DFT results

| compound | space group | case | method | mean atomic volume [Å3/atom] | experiment |
|---|---|---|---|---|---|
| NbW6 | Fmmm | -1% uniaxial deformation along [001] | DFT (PBE) | 16.3 | - |
| indium monophosphide | - | - | DFT (PBEsol) | 25.4 | volume = 25.03 Å³/atom (diffraction) |